{"compound": "Ga6P2As3Sb", "space_group": "No. 115", "system": "(001) plane strained biaxially by +3%", "method": "DFT-PBEsol", "mean atomic volume [Å^3/atom]": 23.4}
{"compound": "MgS", "space_group": "No. 216", "method": "DFT (LDA)", "mean atomic volume [Å^3/atom]": 21.8, "observed": "MgS (Fm-3m): volume = 17.61 Å³/atom (diffraction)"}
{"compound": "BaSF6", "space_group": "No. 5", "method": "DFT-PBEsol", "mean atomic volume [Å^3/atom]": 16.1}
{"compound": "ordered Cd0.25Mg0.75O", "space_group": "No. 166", "method": "r2SCAN+rVV10+SOC", "mean atomic volume [Å^3/atom]": 10.1}
{"compound": "CsCl-type CsI", "space_group": "No. 221", "system": "under an applied pressure of 1 GPa", "method": "vdW-DF", "mean atomic volume [Å^3/atom]": 46.9, "observed": "CsI (Pm-3m) at ambient pressure: volume = 47.62 Å³/atom (diffraction)"}
{"compound": "Fe3N", "space_group": "No. 182", "method": "r2SCAN+rVV10", "mean atomic volume [Å^3/atom]": 10.0, "observed": "volume = 10.58 Å³/atom (diffraction)"}
{"compound": "Sr2Ir3Rh", "space_group": "R-3m", "method": "PET-OMat-S (machine-learned potential)", "mean atomic volume [Å^3/atom]": 19.4}
{"compound": "ordered BeSn0.5Ge0.5PAs", "space_group": "No. 5", "method": "SG4", "mean atomic volume [Å^3/atom]": 19.4}